DFT results

crystal & symmetry & system & theory & result & experiment \\
\hline
V$_4$Mn$_5$Co & P2/m, no. 10 & - & r²SCAN & volume 13 Å³/atom & - \\
GdMnHf$_{16}$(CN$_2$)$_9$N$_{18}$ & P3, no. 143 & - & r²SCAN & modulus of rigidity 33 GPa; Young's modulus (Y) 92 GPa & - \\
NiNb6S14 & R3 & - & r2SCAN+rVV10 & mass per unit volume 4.38 g cm⁻³; energy above the convex hull of competing phases 69 meV atom⁻¹; E$_{coh}$ 5.26 eV per atom & - \\
Be$_2$AlSbTe$_2$ & P6$_3$mc, no. 186 & - & r2SCAN+rVV10 & formation energy -0.3 eV per atom & - \\
Mg$_3$Ni(O$_2$)$_4$ & R-3, no. 148 & - & r2SCAN+U & modulus of rigidity 93 GPa; Young's modulus (Y) 232 GPa & - \\
titanium mononitride & - & - & LDA & net magnetization 0.0 μB/atom & - \\
Sc2O3 & C2/m & (001) surface & r2SCAN+rVV10 & valence band maximum below the vacuum level 6.4 eV & - \\
Ba5V3O13 & P63/m & - & r2SCAN+U & highest magnetic moment on any atom 0.91 Bohr magnetons; J$_s$ 0.00 T; energy gain of the FM state over the most stable alternative spin configuration -3 meV per magnetic atom & - \\
Na$_2$TaAs$_2$ & Ibam, no. 72 & - & GGA-PBEsol & mass per unit volume 4.94 g cm⁻³; energy above the convex hull of competing phases 197 meV atom⁻¹; DOS at E$_F$ 0.52 per eV per atom & - \\
CsScS$_2$ & R-3m, no. 166 & - & r2SCAN+rVV10 & mass per unit volume 3.94 g cm⁻³; E$_{coh}$ 4.80 eV per atom & - \\
sodium bismuth disulfide & P4$_1$2$_1$2, no. 92 & - & r2SCANh & calculated band gap 2.0 eV & NaBiS2 (alloy, Fm-3m): band gap = 1.4 eV (nanostructure, optical absorption) \\
Zr2InCBi & P-3m1 & - & r2SCAN+rVV10, with faces that a learned potential relaxed and DFT didn't & E$_f$ (5 nm NP, from slabs relaxed by MLIP, not DFT) -0.528 eV per atom & - \\